Calculations on CaZrRh4 [F-43m] with r2SCAN yield a V/N of 16.8 Å³ per atom.
With r2SCAN, we obtain for tetragonal Zr6C2N [P42/mnm, no. 136] a V/N of 16.8 Å³ per atom.
Calculations on trigonal CeVI6 [P-31m, no. 162] with r²SCAN+U+rVV10 yield a V/N of 40.3 Å³ per atom.
With r2SCAN, we obtain for Tm5S7 [C2/m] a V/N of 21.7 Å³ per atom.
With r2SCAN, we obtain for tetragonal Y2Pt3CuSi4 [P-4m2, no. 115] a V/N of 16.9 Å³ per atom.
Calculations on tetragonal Sr2Zn5Al3 [P-4m2, no. 115] with r2SCAN yield a V/N of 20.7 Å³ per atom.
Calculations on tetragonal Mg8Ir [I4/mmm, no. 139] with r2SCAN yield a V/N of 19.9 Å³ per atom.
With r²SCAN+U, we obtain for triclinic MnV3Sb2(PO4)6 [P1, no. 1] a V/N of 13.2 Å³ per atom.
Calculations on monoclinic Cs2MnRhS4 [C2/c, no. 15] with r²SCAN+rVV10 yield a V/N of 27.8 Å³ per atom.
With r2SCAN, we obtain for cubic LiNbOsGe [F-43m, no. 216] a V/N of 14.3 Å³ per atom.
Calculations on orthorhombic CsPbInF6 [Imma, no. 74] with r2SCAN yield a V/N of 19.6 Å³ per atom.
Calculations on monoclinic Rh4Pt8In [C2/m, no. 12] with r2SCAN yield a V/N of 15.2 Å³ per atom.
Calculations on rhombohedral Li2PaRuO6 [R-3, no. 148] with r2SCAN yield a V/N of 11.4 Å³ per atom.
Calculations on monoclinic NbSeBr3 [P2/c, no. 13] with r²SCAN+rVV10 yield a V/N of 28.3 Å³ per atom. When it is measured, the volume is 28.31 Å³/atom (293 K, diffraction).
Calculations on monoclinic Ag3Au2Bi2 [C2/m, no. 12] with r2SCAN yield a V/N of 21.6 Å³ per atom.
With r2SCAN, we obtain for cubic Fe2Rh6B [Fm-3m, no. 225] a V/N of 13.1 Å³ per atom.